Computed values

Formula & Symmetry & Case & experiment & Theory & Remark & Atomic volume [Å³ per atom] \\
\hline
KInSe2 & P-3m1 & - & KInSe2 (C2/c): volume 31.17 Å³/atom (diffraction) & DFT-PBEsol & - & 26.8 \\
bismuth oxyselenide & I4/mmm & -0.5% uniaxial strain along [100] & unstrained Bi2O2Se (I4/mmm): volume 18.49 Å³/atom (diffraction) & r²SCAN+D3(BJ) & - & 18.3 \\
CaPbRh₂Tl & I4mm & at 5 GPa & - & DFT-r2SCAN & - & 21.6 \\
VFeSb & P63/mmc & +3% uniaxial strain along [1-100] & - & SevenNet-0 (machine-learned potential) & doubtful: the cells may differ in a second way, such as a distortion that only some of them made, so their differences needn't come from the stated change & 14.6 \\
LaZrCo2Si2 & P-3m1 & -2% biaxial strain in the (0001) plane & - & HSE12s+SOC & - & 17.9 \\
MgMnO3 & R-3 & - & - & DFT-HSE06 & not the ground state & 9.6 \\
CaF₆VZn & P312 & +2.4% biaxial strain in the (0001) plane & - & CAM-B3LYP & - & 13.5 \\
fluorite-type lanthanum dihydride & - & +1% biaxial strain in the (110) plane & unstrained LaH2 (Fm-3m): volume 15.17 Å³/atom (diffraction) & DFT-HSE06 & - & 15.3 \\